According to PBE, AgAlCl4 (P-1) has a calculated band gap of 2.94 eV.
At the HSE06 level, the (1 1 0) face of elpasolite Rb2NaCoF6 (film 6.1 angstroms in thickness) shows a calculated band gap of 3.98 eV.
At the r2SCAN level, HfSn2N4 (P21/m) shows a calculated band gap of 1.29 eV.
At the WC level, the (11-20) surface of Ge3SSeTe (P3m1) (4.0 Å film) shows a calculated band gap of 0.98 eV.
According to PBE, rock-salt hafnium(IV) carbide (Fm-3m, cubic) has a calculated band gap of 0.00 eV.
According to HSE06@PBE, Mg2Zn4S3Te3 (Cm, monoclinic) has a calculated band gap of 1.51 eV.
At the PBE0@PBE level, the (0 0 1) face of alpha-cristobalite silicon(IV) oxide (P4_12_12, tetragonal) (film 7.1 angstroms in thickness) shows a calculated band gap of 6.22 eV. Experiment gives bulk SiO2 (hexagonal, P3121) a band gap of 8.9 eV (direct).
At the LDA level, the (1 1 0) face of CsCl-type AlNi (film 4.1 angstroms in thickness) shows a calculated band gap of 0.00 eV. When bulk AlNi (CsCl structure, Pm-3m) is measured, the band gap is 0 eV (metallic, no gap).
At the LDA level, ThOSe (thorium oxide selenide) (P4/nmm, tetragonal) shows a calculated band gap of 0.70 eV. When it is measured, the band gap is 1.65 eV (single crystal, single-crystal optical absorption).
According to LDA, a slab cut parallel to the (001) plane of ZnF2 (zinc(II) fluoride) (approximately 8 Å thick, with Mg on the outermost Zn sites) has a calculated band gap of 4.07 eV.
According to LDA, the (0 1 0) face of CoNiSi2 (Pmc2_1, orthorhombic) (film 11.6 angstroms in thickness) has a calculated band gap of 0.00 eV.
At the PBE level, Ta3In5 (Im-3m, cubic) shows a calculated band gap of 0.00 eV.
At the r2SCAN level, the (11-20) face of B4 magnesium selenide (film 4.2 angstroms in thickness) shows a calculated band gap of 3.73 eV. When bulk MgSe (zincblende, F-43m) is measured, the band gap is 4.0 eV.
According to HSE06+D3(BJ), Li3Ag2F5 (Immm) has a calculated band gap of 2.61 eV.
At the LDA level, the (1 1 0) face of TiVGe2Si2 (F222, orthorhombic) (film 10.3 angstroms in thickness) shows a calculated band gap of 0.00 eV.
At the LDA level, monoclinic strontium zinc tungstate shows a calculated band gap of 2.91 eV.